Computed values

## Ga₂Al₅N₇ in Imm2, orthorhombic
DFT-PBEsol results
theoretical maximum gap around the Fermi energy: 3.051 eV
theoretical gap between the highest occupied and lowest unoccupied levels: 3.051 eV

## CsRb2YI6 in R3
DFT-HSE06 results
theoretical maximum gap around the Fermi energy: 4.703 eV
theoretical gap between the highest occupied and lowest unoccupied levels: 4.703 eV

## X1-lutetium monosilicate, Se_O center (site 2 of 5), 1 of 20 replaced
DD-r2SCANH results
theoretical maximum gap around the Fermi energy: 6.540 eV
theoretical gap between the highest occupied and lowest unoccupied levels: 6.540 eV
measured: undoped Lu2SiO5 (C2/c): optical gap 6.6 eV (8 K)

## stannic sulfide (SnS₂) in R3̄m, rhombohedral
CAM-B3LYP results
theoretical maximum gap around the Fermi energy: 4.891 eV
theoretical gap between the highest occupied and lowest unoccupied levels: 4.891 eV
measured: SnS2 (berndtite, P-3m1): band gap 2.1 eV

## MnHfAs₂O₈ in I4̄m2, tetragonal
DFT-HSE06 results
remark: not the ground state
theoretical maximum gap around the Fermi energy: 3.604 eV
theoretical gap between the highest occupied and lowest unoccupied levels: 3.604 eV
largest local spin magnetic moment μ_spin: 4.481 μB

## ReSeTe, As_Se center (site 1 of 2) in a sheet, 1 of 12 replaced
DFT-HSE06 results
theoretical maximum gap around the Fermi energy: 1.264 eV
theoretical gap between the highest occupied and lowest unoccupied levels: 0.000 eV

## K₂Pd₃Se₄ in Fddd, orthorhombic, neutral Heᵢ center, 36 atoms per supercell
DFT-HSE06 results
theoretical maximum gap around the Fermi energy: 1.537 eV
theoretical gap between the highest occupied and lowest unoccupied levels: 1.537 eV

## Rb₂Ag₂ZrSe₂Te₂ in C2, monoclinic, neutral Se_Ag center (site 2 of 2), 36 atoms per supercell
DD-RSH-CAM results
theoretical maximum gap around the Fermi energy: 1.454 eV
M_tot per cell: 1 μB
largest local spin magnetic moment μ_spin: 0.177 μB

## ordered PbS₀.₇₅Se₀.₂₅ in Pmmm, orthorhombic
r2SCANh results
theoretical maximum gap around the Fermi energy: 1.106 eV
theoretical gap between the highest occupied and lowest unoccupied levels: 1.106 eV

## lithium tetrathioantimonate (Li₃SbS₄) in I4̄2m, tetragonal, P_Sb center, 1 of 8 replaced
r2SCAN-L results
theoretical maximum gap around the Fermi energy: 2.393 eV
theoretical gap between the highest occupied and lowest unoccupied levels: 2.393 eV

## cupric molybdate-III in P1̄, triclinic, Pd_Cu center, 1 of 4 replaced
DFT-HSE06 results
remark: not the ground state
theoretical maximum gap around the Fermi energy: 1.998 eV
theoretical gap between the highest occupied and lowest unoccupied levels: 1.998 eV
M_tot per cell: 3 μB
largest local spin magnetic moment μ_spin: 0.770 μB

## Ga₂AlNP₂ in Cm, monoclinic, neutral Ga_Al center (next to 1 N), 36 atoms per supercell
HISS results
theoretical maximum gap around the Fermi energy: 1.130 eV
theoretical gap between the highest occupied and lowest unoccupied levels: 1.130 eV

## Ra₂MnF₆ in P3̄m1, trigonal, neutral Hᵢ center, 27 atoms per supercell
DFT-HSE06 results
theoretical maximum gap around the Fermi energy: 4.262 eV
theoretical gap between the highest occupied and lowest unoccupied levels: 4.262 eV
M_tot per cell: 16 μB
largest local spin magnetic moment μ_spin: 4.630 μB

## MgZn₆O₇ in Cm, monoclinic, neutral Va_Zn center (site 4 of 6), 28 atoms per supercell
DFT-HSE06 results
theoretical maximum gap around the Fermi energy: 1.482 eV
theoretical gap between the highest occupied and lowest unoccupied levels: 0.208 eV
M_tot per cell: 2 μB
largest local spin magnetic moment μ_spin: 0.444 μB

## In₅Al₂As₆Sb in Cm, monoclinic, neutral In_Al center (next to 4 As), 28 atoms per supercell
PBE0 results
theoretical maximum gap around the Fermi energy: 1.170 eV
theoretical gap between the highest occupied and lowest unoccupied levels: 1.170 eV

## rhombohedral lanthanum gallium oxide in R3̄c, rhombohedral
PBEsol+SOC results
theoretical maximum gap around the Fermi energy: 3.704 eV
theoretical gap between the highest occupied and lowest unoccupied levels: 3.704 eV
measured: LaGaO3 (Pnma): band gap 4.4 eV

## Li3NbO4 in I-43m, Ag substituting for Li, 1 in 12
PBE0 results
theoretical maximum gap around the Fermi energy: 5.089 eV
theoretical gap between the highest occupied and lowest unoccupied levels: 5.089 eV

## Be₃ZnS₂Se₂ in Cmm2, orthorhombic
DFT-HSE06 results
theoretical maximum gap around the Fermi energy: 3.375 eV
theoretical gap between the highest occupied and lowest unoccupied levels: 3.375 eV

## BaSr₂CaSe₄ in P2/m, monoclinic, neutral Ca_Sr center (site 1 of 2), 32 atoms per supercell
r2SCAN50 results
theoretical maximum gap around the Fermi energy: 5.345 eV
theoretical gap between the highest occupied and lowest unoccupied levels: 5.345 eV

## 2H-ScCuO₂ in P6₃/mmc, hexagonal
HSE12s results
theoretical maximum gap around the Fermi energy: 3.972 eV
theoretical gap between the highest occupied and lowest unoccupied levels: 3.972 eV
measured: ScCuO2 (phase not stated): optical gap 3.3 eV

## Sb4Se3Te3, sheet
DFT (LDA) results
theoretical maximum gap around the Fermi energy: 0.490 eV
theoretical gap between the highest occupied and lowest unoccupied levels: 0.490 eV

## Pb₂TiSnO₆ in R3, rhombohedral
DFT-r2SCAN results
theoretical maximum gap around the Fermi energy: 2.785 eV
theoretical gap between the highest occupied and lowest unoccupied levels: 2.785 eV

## Mg2AgAlS4 in I-42m, Cu substituting for Mg, 1 in 10
DFT-HSE06 results
theoretical maximum gap around the Fermi energy: 2.330 eV
theoretical gap between the highest occupied and lowest unoccupied levels: 1.135 eV
M_tot per cell: 1 μB
largest local spin magnetic moment μ_spin: 0.540 μB

## UPbO4 in Pbcm
DFT-HSE06 results
theoretical maximum gap around the Fermi energy: 3.274 eV
theoretical gap between the highest occupied and lowest unoccupied levels: 3.274 eV